[BLYP+D3] alpha-O: average volume per atom = 16.3 Å^3/atom
[PBEsol] ScTi2InC (P4/mmm, #123): elastic modulus C33 = 286.8 GPa, elastic modulus C44 = 86.53 GPa, Drude plasma energy ħω_p averaged over directions = 3.182 eV, Drude plasma frequency for light polarized in the basal plane = 3.078 eV, Drude ħω_p (c-axis component) = 3.380 eV, ρ × λ (directional average) = 15.28 10⁻¹⁶ Ω m²
[PBEsol+U] ordered CuIn0.5Al0.5O2 (C2/m, #12): average electron effective mass = 0.38 m_e
[TM] Ti2N (P-3m1, #164): average volume per atom = 12.3 Å^3/atom [expt.: Ti2N (I41/amd): volume 12.58 Å³/atom (diffraction)]
[PET-OMat-S+D3(BJ) (machine-learned potential)] Bi3S3O2 (I4/mmm, #139), +2.4% biaxial strain parallel to (001) (remark: without LO-TO splitting): highest Γ-point phonon frequency = 514 cm^-1
[r²SCAN] Hf2Ta3NbC6 (P-3m1): average volume per atom = 11.5 Å^3/atom
[PET-OMAD-S (machine-learned potential)] Pt9Cd2In (P-3m1, #164): E_f = -0.24 eV atom⁻¹
[r²SCAN] Hf3VCN3 (Pmmm), on the lattice of Hf3TiCN3 (remark: doubtful): near-Fermi-level density of states (DOS, window half-width ≈ 0.2 eV) = 0.250 states/eV per atom, maximum local spin moment = 2.157 μ_B
[HSE06] TaSnSe2 (P-6m2, #187), uniaxial strain ∥ [1-100]: -0.75%: average volume per atom = 23.2 Å^3/atom
[PET-OMat-S (machine-learned potential)] CrAs2 (P63/mmc, #194): E_f = -0.01 eV atom⁻¹
[PBEsol] Sc3NiZn2 (P4/mmm, #123) (remark: without LO-TO splitting): highest Γ-point phonon frequency = 256 cm^-1
[HSE06] In5Al2As7 (R3m, #160), in the In5Al2P7 lattice: calculated smallest direct gap = 1.488 eV
[r²SCAN+D3(BJ)] HfPt2SSe5 (P3m1, #156): density = 8.293 g/cc, mean distance to the closest neighbouring atom = 2.538 angstrom, lattice parameter a = 3.695 angstrom, lattice parameter c = 16.86 angstrom, average Hf-site bond length (6 nearest neighbors) = 2.656 angstrom
[r²SCAN] LaFeGa5 (P4/mmm, #123), in the ScFeGa5 lattice: mean distance to the closest neighbouring atom = 2.535 angstrom, average La-site bond length (12 nearest neighbors) = 2.916 angstrom
[HSE06] SrCa2F6 (P-31m) (remark: without LO-TO splitting): highest Γ-point phonon frequency = 385 cm^-1
[LAK] MnGaAl2 (I4/mmm, #139): near-Fermi-level density of states (DOS, window half-width ≈ 0.2 eV) = 0.390 states/eV per atom, average band velocity magnitude at E_F = 6.124 10⁵ m/s, spin polarization near the Fermi level = 1.99 %, maximum local spin moment = 3.189 μ_B
[r²SCAN+D4] MgBiO3 (R-3, #148), -1% biaxial strain parallel to (10-10): energy relative to the unstrained structure = 2.082 meV atom⁻¹, average of the two in-plane principal stresses (tension taken as positive) = -2.515 GPa
[LDA] NbMoSi4 (P4/mmm): near-Fermi-level density of states (DOS, window half-width ≈ 0.2 eV) = 0.238 states/eV per atom
[HSE06+BSE] CaHfGeO5 (C2/c, #15): real part of the complex refractive index at 589 nm with excitonic effects = 1.977
[HSE06] Mo4Cu3Pt (Fmm2, #42), in the Mo4Ir3Pt lattice: calculated electronic band gap = 0.00 eV
[PBEsol] SrSn5Te6 (C2/m): average volume per atom = 32.1 Å^3/atom
[PBEsol] Ga3B4As7 (R3m, #160): softest optical mode frequency at q = 0 (negative if unstable) = 41.84 cm^-1, orientation-averaged phonon thermal conductivity at 300 K = 31.68 W m⁻¹ K⁻¹, κ_L perpendicular to c at 300 K = 39.36 W m⁻¹ K⁻¹, lattice thermal conductivity parallel to c (300 K) = 16.31 W m⁻¹ K⁻¹, average κ_L at 300 K (isotopically pure) = 32.55 W m⁻¹ K⁻¹
[HSE06] LaZn3Al (I4mm, #107): softest optical mode frequency at q = 0 (negative if unstable) = 73.28 cm^-1
[PBEsol] Y2SnSe4 (C2/m, #12): E_f = -1.43 eV atom⁻¹
[TM] Sr2Pd2Ag (Immm, #71): average volume per atom = 24.1 Å^3/atom
[r²SCAN] ordered Sn0.0625Ge0.75Si0.1875 (P3m1, #156), -1.5% biaxial strain parallel to (0001): average volume per atom = 22.4 Å^3/atom
[PBEsol] Zr2VAuN (P4/mmm): average volume per atom = 15.4 Å^3/atom
[vdW-DF3-opt1] NbIr (P4/mmm, #123) (remark: without LO-TO splitting): highest Γ-point phonon frequency = 205 cm^-1
[r²SCAN] TaMoSi2As2 (P4mm, #99): E_f = -0.41 eV atom⁻¹
[r²SCAN] BaSrYAsO6 (F-43m, #216) (remark: doubtful): hole conductivity effective mass (directional harmonic mean) = 1.414 m_e
[PET-MAD-S 1.6 (machine-learned potential)] ZrS2 (Pbca, #61): softest optical mode frequency at q = 0 (negative if unstable) = 65.05 cm^-1
[r²SCAN] Cs2AgRhCl6 (P-3m1, #164): average volume per atom = 29.5 Å^3/atom